Q: What does r²SCAN give for orthorhombic ordered Zr0.5Ti0.5Si (space group No. 38)?
A: The volume is 16.3 Å³/atom.

Q: What does LDA give for palmierite-type Ba3V2O8 (at 12 GPa)?
A: The volume is 13.5 Å³/atom.
When Ba3V2O8 (R-3m) at ambient pressure is measured, the volume is 15.88 Å³/atom (diffraction).

Q: What does PBEsol+D3(BJ) give for orthorhombic SrS3 (space group No. 41)?
A: The volume is 22.8 Å³/atom.

Task: estimate the SCAN result for hexagonal Mo2ZnC (space group No. 187).
Answer: volume 12.9 Å³/atom